How well do first-principles methods describe SbPO4 (P21/m)?

Highest zone-center phonon (calculated without LO-TO splitting). Measurements give 1053 cm⁻¹ (monoclinic layered, powder, 300 K, Raman scattering). Calculations give 1105 cm⁻¹ with r²SCAN+rVV10 and 1124 cm⁻¹ with DFT-HSE06.

Bulk modulus. In the lab it is 36 GPa (monoclinic layered, 300 K, high-pressure powder XRD). Calculations give 46 GPa with r²SCAN+rVV10.

Density. Measurements give 4.45 g/cm³ (X-ray density). Calculations give 4.428 g/cm³ with PBE+D3(BJ), 4 g/cm³ with BEEF-vdW, 4.484 g/cm³ with r²SCAN+D3(BJ), 4.29 g/cm³ with DFT-r2SCAN, 4.415 g/cm³ with DFT-PBEsol, 4.38 g/cm³ with rev-vdW-DF2, 4.46 g/cm³ with r²SCAN+rVV10, 4.46 g/cm³ with vdW-DF-cx, 4.1 g/cm³ with DFT-HSE06, 4.43 g/cm³ with vdW-DF3-opt2, 4.49 g/cm³ with HSE06+D3, 4.29 g/cm³ with r²SCAN+U, 4.42 g/cm³ with r²SCAN+D4 and 4.01 g/cm³ with DFT-PBE.